Simulation summary

PBEsol on HSE06 bands with spin–orbit coupling predicts that YIn2AlN4 in Pm has an isotropically averaged electron mobility μ$_{e}$ at 300 K of 740.4 cm²/Vs and a one-third of the trace of the hole mobility tensor at 300 K of 18.92 cm²/Vs.

PBEsol on HSE06 bands with spin–orbit coupling gives CsKCa$_{2}$P$_{2}$ in #99 an isotropically averaged electron mobility μ$_{e}$ at 300 K of 78.69 cm²/Vs, an in-plane (basal) electron mobility at 300 K of 80.84 cm²/Vs and a μ$_{e}$ along c at 300 K of 74.38 cm²/Vs.

PBEsol on HSE06 bands with spin–orbit coupling predicts that BeZnSeTe in #160 (+1.5% uniaxial strain along [1-100]) has an isotropically averaged electron mobility μ$_{e}$ at 300 K of 666.8 cm²/Vs, an electron mobility along the stress direction at 300 K of 678.8 cm²/Vs, a μ$_{n}$ (⊥ stress, avg., 300 K) of 660.8 cm²/Vs, a one-third of the trace of the hole mobility tensor at 300 K of 187.4 cm²/Vs, a 300 K mobility of holes in the loading direction of 197.9 cm²/Vs and an average hole mobility perpendicular to the stress at 300 K of 182.2 cm²/Vs.

PBEsol on HSE06 bands with spin–orbit coupling gives hexagonal BN (+3.6% uniaxial strain along [1-100]) an isotropically averaged electron mobility μ$_{e}$ at 300 K of 46.19 cm²/Vs, an electron mobility along the stress direction at 300 K of 113.8 cm²/Vs, a μ$_{n}$ (⊥ stress, avg., 300 K) of 12.38 cm²/Vs, a one-third of the trace of the hole mobility tensor at 300 K of 116.0 cm²/Vs, a 300 K mobility of holes in the loading direction of 97.25 cm²/Vs and an average hole mobility perpendicular to the stress at 300 K of 125.3 cm²/Vs. When unstrained BN (hexagonal (h-BN), P63/mmc) is measured, the hole mobility is 20 cm²/(V s). When unstrained BN (hexagonal, P63/mmc) is measured, the electron mobility is 50 cm²/(V s).

PBEsol on HSE06 bands with spin–orbit coupling predicts that CaZrN$_{2}$ in #166 (at 4 GPa) has an isotropically averaged electron mobility μ$_{e}$ at 300 K of 366.2 cm²/Vs, an in-plane (basal) electron mobility at 300 K of 373.0 cm²/Vs, a μ$_{e}$ along c at 300 K of 352.8 cm²/Vs, a one-third of the trace of the hole mobility tensor at 300 K of 182.0 cm²/Vs, a hole mobility within the (001) plane at 300 K of 216.1 cm²/Vs and a c-axis μ$_{p}$ at 300 K of 113.9 cm²/Vs.

PBEsol on HSE06 bands with spin–orbit coupling gives GaAl$_{2}$PAs$_{2}$ in #119 (+3.6% biaxial strain in the (001) plane) an isotropically averaged electron mobility μ$_{e}$ at 300 K of 835.9 cm²/Vs, an average in-plane electron mobility at 300 K (strain plane) of 967.7 cm²/Vs, an electron mobility perpendicular to the strained plane at 300 K of 572.2 cm²/Vs, a one-third of the trace of the hole mobility tensor at 300 K of 483.0 cm²/Vs, a mean in-plane hole mobility at 300 K (plane of strain) of 365.3 cm²/Vs and a hole drift mobility perpendicular to the plane of strain (T = 300 K) of 718.4 cm²/Vs.

PBEsol on HSE06 bands with spin–orbit coupling gives ScAl$_{3}$N$_{4}$ in #38 (-2.4% uniaxial strain along [010]) an isotropically averaged electron mobility μ$_{e}$ at 300 K of 406.9 cm²/Vs, an electron mobility along the stress direction at 300 K of 435.2 cm²/Vs and a μ$_{n}$ (⊥ stress, avg., 300 K) of 392.8 cm²/Vs.

PBEsol on HSE06 bands with spin–orbit coupling predicts that SnGeS$_{2}$ in #6 has an isotropically averaged electron mobility μ$_{e}$ at 300 K of 156.6 cm²/Vs and a one-third of the trace of the hole mobility tensor at 300 K of 167.2 cm²/Vs.

PBEsol on HSE06 bands with spin–orbit coupling gives zinc-blende BP (-1.2% biaxial strain in the (111) plane) an isotropically averaged electron mobility μ$_{e}$ at 300 K of 1241 cm²/Vs, an average in-plane electron mobility at 300 K (strain plane) of 1153 cm²/Vs, an electron mobility perpendicular to the strained plane at 300 K of 1418 cm²/Vs, a one-third of the trace of the hole mobility tensor at 300 K of 1633 cm²/Vs, a mean in-plane hole mobility at 300 K (plane of strain) of 2054 cm²/Vs and a hole drift mobility perpendicular to the plane of strain (T = 300 K) of 790.3 cm²/Vs. Experiment gives unstrained BP (F-43m) an electron mobility of 120 cm²/(V s) (300 K, drift mobility, purest material). Experiment gives unstrained BP (adamantine, F-43m) a hole mobility of 500 cm²/(V s) (300 K, Hall mobility).

PBEsol on HSE06 bands with spin–orbit coupling predicts that Janus SnSSe in P3m1 (+1% uniaxial strain along [11-20]) has an isotropically averaged electron mobility μ$_{e}$ at 300 K of 89.65 cm²/Vs, an electron mobility along the stress direction at 300 K of 132.7 cm²/Vs, a μ$_{n}$ (⊥ stress, avg., 300 K) of 68.12 cm²/Vs, a one-third of the trace of the hole mobility tensor at 300 K of 20.36 cm²/Vs, a 300 K mobility of holes in the loading direction of 21.89 cm²/Vs and an average hole mobility perpendicular to the stress at 300 K of 19.60 cm²/Vs.

PBEsol on HSE06 bands with spin–orbit coupling predicts that ZrS$_{3}$ in #11 (+0.75% uniaxial strain along [100]) has an isotropically averaged electron mobility μ$_{e}$ at 300 K of 50.49 cm²/Vs, an electron mobility along the stress direction at 300 K of 48.69 cm²/Vs, a μ$_{n}$ (⊥ stress, avg., 300 K) of 51.40 cm²/Vs, a one-third of the trace of the hole mobility tensor at 300 K of 26.56 cm²/Vs, a 300 K mobility of holes in the loading direction of 19.79 cm²/Vs and an average hole mobility perpendicular to the stress at 300 K of 29.95 cm²/Vs. As measured, ZrS3 (P21/m) has an electron mobility of 10.3 cm²/(V s) (2.3e+16 carriers per cm³, 289 K, Hall mobility, Hall effect).

PBEsol on HSE06 bands with spin–orbit coupling predicts that AlBNP in P3m1 (-1.5% biaxial strain in the (0001) plane) has an isotropically averaged electron mobility μ$_{e}$ at 300 K of 410.9 cm²/Vs, an average in-plane electron mobility at 300 K (strain plane) of 342.1 cm²/Vs, an electron mobility perpendicular to the strained plane at 300 K of 548.6 cm²/Vs, a one-third of the trace of the hole mobility tensor at 300 K of 211.7 cm²/Vs, a mean in-plane hole mobility at 300 K (plane of strain) of 293.5 cm²/Vs and a hole drift mobility perpendicular to the plane of strain (T = 300 K) of 47.93 cm²/Vs.

PBEsol on HSE06 bands with spin–orbit coupling predicts that MgZnO$_{2}$ in #31 (+0.8% biaxial strain in the (001) plane) has an isotropically averaged electron mobility μ$_{e}$ at 300 K of 241.3 cm²/Vs, an average in-plane electron mobility at 300 K (strain plane) of 254.0 cm²/Vs and an electron mobility perpendicular to the strained plane at 300 K of 216.1 cm²/Vs.

PBEsol on HSE06 bands with spin–orbit coupling gives BaMg$_{2}$Sb$_{2}$ in #139 an isotropically averaged electron mobility μ$_{e}$ at 300 K of 91.91 cm²/Vs, an in-plane (basal) electron mobility at 300 K of 110.3 cm²/Vs, a μ$_{e}$ along c at 300 K of 55.19 cm²/Vs, a one-third of the trace of the hole mobility tensor at 300 K of 29.67 cm²/Vs, a hole mobility within the (001) plane at 300 K of 11.20 cm²/Vs and a c-axis μ$_{p}$ at 300 K of 66.62 cm²/Vs.

PBEsol on HSE06 bands with spin–orbit coupling predicts that AlPS$_{4}$ in #82 (-2% biaxial strain in the (001) plane) has an isotropically averaged electron mobility μ$_{e}$ at 300 K of 36.25 cm²/Vs, an average in-plane electron mobility at 300 K (strain plane) of 28.09 cm²/Vs, an electron mobility perpendicular to the strained plane at 300 K of 52.56 cm²/Vs, a one-third of the trace of the hole mobility tensor at 300 K of 18.97 cm²/Vs, a mean in-plane hole mobility at 300 K (plane of strain) of 17.54 cm²/Vs and a hole drift mobility perpendicular to the plane of strain (T = 300 K) of 21.83 cm²/Vs.

PBEsol on HSE06 bands with spin–orbit coupling predicts that wurtzite MgSe has an isotropically averaged electron mobility μ$_{e}$ at 300 K of 293.9 cm²/Vs, an in-plane (basal) electron mobility at 300 K of 303.1 cm²/Vs, a μ$_{e}$ along c at 300 K of 275.5 cm²/Vs, a one-third of the trace of the hole mobility tensor at 300 K of 17.84 cm²/Vs, a hole mobility within the (001) plane at 300 K of 11.85 cm²/Vs and a c-axis μ$_{p}$ at 300 K of 29.83 cm²/Vs.